{"compound": "bcc SF6", "space_group": "Im-3m", "system": "at 4 GPa", "method": "HISS", "calculated smallest direct gap [eV]": 10.93}
{"compound": "cristobalite-type BAsO4", "system": "under biaxial strain of +2.4% in the (110) plane", "method": "r2SCAN meta-GGA", "calculated smallest direct gap [eV]": 5.646}
{"compound": "Mg2Zn3CdS2Se4", "space_group": "P1", "system": "under biaxial strain of -3% in the (100) plane", "method": "r²SCAN+SOC", "calculated smallest direct gap [eV]": 2.245}
{"compound": "ZnTiO3", "space_group": "Cmc2_1", "system": "under uniaxial strain of -1.5% in the [010] direction", "method": "OFR2", "calculated smallest direct gap [eV]": 2.616, "experimental value": "unstrained ZnTiO3 (R-3): band gap 3.1 eV"}
{"compound": "Al3PAsSb", "space_group": "P3m1", "method": "HSE06 hybrid DFT", "calculated smallest direct gap [eV]": 1.221}
{"compound": "ordered Sc0.75Al0.25N", "space_group": "Pm-3m", "system": "under uniaxial strain of -1.5% in the [001] direction", "method": "r2SCAN meta-GGA", "calculated smallest direct gap [eV]": 0.727}
{"compound": "Ga3AlB3N7", "space_group": "R3m", "method": "DFT-LDA", "calculated smallest direct gap [eV]": 3.335}
{"compound": "In2SnI4", "space_group": "C2/m", "method": "DSH", "calculated smallest direct gap [eV]": 2.516}
{"compound": "rhombohedral Al4C3", "space_group": "R-3m", "system": "+2% biaxial strain in the (10-10) plane", "method": "WC", "calculated smallest direct gap [eV]": 1.903}
{"compound": "chalcopyrite BeSiN2", "method": "r2SCAN meta-GGA", "calculated smallest direct gap [eV]": 4.200}
{"compound": "Sn3SeS5", "space_group": "R3", "method": "HSE06+D3(BJ)", "calculated smallest direct gap [eV]": 2.218, "hole mass (harmonic mean over directions) [m_e]": 0.736}
{"compound": "Ra2SrS3", "space_group": "Immm", "method": "HSE06 hybrid DFT", "calculated smallest direct gap [eV]": 3.300}
{"compound": "Na3InP2", "space_group": "Ibam", "system": "under biaxial strain of -3% in the (001) plane", "method": "HSE06 hybrid DFT", "calculated smallest direct gap [eV]": 1.593, "experimental value": "unstrained Na3InP2 (P21/c): band gap 1.37 eV (powder, UV-Vis reflectance)"}
{"compound": "Te", "space_group": "P3_121", "system": "+1% uniaxial deformation along [0001], cell otherwise fixed", "method": "mBJ", "calculated smallest direct gap [eV]": 0.717, "experimental value": "unstrained Te (P3121): band gap 0.33 eV"}
{"compound": "SrCdO2", "space_group": "P4/mmm", "system": "cell parameters taken from SrCaO2", "method": "MN12-SX", "calculated smallest direct gap [eV]": 2.006}
{"compound": "HgP2", "space_group": "Pna2_1", "system": "under uniaxial strain of -0.75% in the [001] direction", "method": "DFT (PBEsol)", "calculated smallest direct gap [eV]": 1.299}
{"compound": "AcBr2I", "space_group": "Cmcm", "method": "PBE0", "calculated smallest direct gap [eV]": 4.698}
{"compound": "SrPbF6", "space_group": "P312", "system": "on the lattice of SrSnF6", "method": "HSE06 hybrid DFT", "calculated smallest direct gap [eV]": 6.007}
{"compound": "Mg4TaNbN6", "space_group": "Cm", "system": "+2.4% biaxial strain in the (100) plane", "method": "HSE06 hybrid DFT", "calculated smallest direct gap [eV]": 3.997}
{"compound": "CaFe2O4-type SrIn2O4", "system": "under biaxial strain of +1.6% in the (001) plane", "method": "PBE0", "calculated smallest direct gap [eV]": 4.098, "experimental value": "unstrained SrIn2O4 (orthorhombic, Pnma): band gap 3.8 eV (powder, UV-vis diffuse reflectance)"}
{"compound": "Bi2Te2Se", "space_group": "Immm", "method": "HSE06 hybrid DFT", "calculated smallest direct gap [eV]": 0.621, "experimental value": "Bi2Te2Se (R-3m): band gap 0.3 eV"}
{"compound": "BaAl2SiSe6", "space_group": "P1", "system": "under biaxial strain of +2.4% in the (010) plane", "method": "GW (G0W0 from HSE06)", "calculated smallest direct gap [eV]": 4.198}
{"compound": "PbSc2SnO6", "space_group": "R3", "method": "B1WC", "calculated smallest direct gap [eV]": 3.567}
{"compound": "B2PAs", "space_group": "P-4m2", "method": "HSE06 hybrid DFT", "calculated smallest direct gap [eV]": 1.989}
{"compound": "CGa4Cl6O", "space_group": "R3m", "method": "HSE06+D3(BJ)", "calculated smallest direct gap [eV]": 3.700, "hole mass (harmonic mean over directions) [m_e]": 1.035}
{"compound": "RbLiZrF6", "space_group": "P312", "method": "r2SCAN meta-GGA", "calculated smallest direct gap [eV]": 7.852}
{"compound": "ordered In0.5Ga0.5N", "space_group": "P-4m2", "system": "under biaxial strain of +1% in the (100) plane", "method": "SCAN0", "calculated smallest direct gap [eV]": 2.098, "experimental value": "In0.5Ga0.5N (alloy, wurtzite, P63mc): band gap 1.75 eV (film, 295 K, optical absorption)"}
{"compound": "YWN3", "space_group": "R3c", "system": "under uniaxial strain of -1% in the [11-20] direction", "method": "HSE06 hybrid DFT", "calculated smallest direct gap [eV]": 2.535}
{"compound": "ordered AlP0.25Sb0.75", "space_group": "Amm2", "method": "r2SCAN meta-GGA", "calculated smallest direct gap [eV]": 0.757}
{"compound": "NaRhS2", "space_group": "P-3m1", "system": "under uniaxial strain of +1% in the [11-20] direction", "method": "DFT (PBEsol)", "calculated smallest direct gap [eV]": 1.017}
{"compound": "BeCdSe2", "space_group": "Cm", "system": "under 1.5 GPa pressure", "method": "DFT (PBEsol)", "calculated smallest direct gap [eV]": 1.538}
{"compound": "Ga2AlBP4", "space_group": "Amm2", "system": "under uniaxial strain of -3% in the [010] direction", "method": "r2SCAN meta-GGA", "calculated smallest direct gap [eV]": 1.127}